Crystal	Space group	experiment	Theory	Cell volume per atom [Å^3/atom]
MgIn2SnN4	I-42m, #121	-	DFT-r2SCAN	14.8
ZnTiF6	Fm-3m, #225	-	DFT-r2SCAN	14.6
La16Al13	P-62m, #189	volume = 28.16 Å³/atom (diffraction)	DFT-PBEsol	26.8
ScZr2N3	Immm, #71	-	DFT-r2SCAN	11.8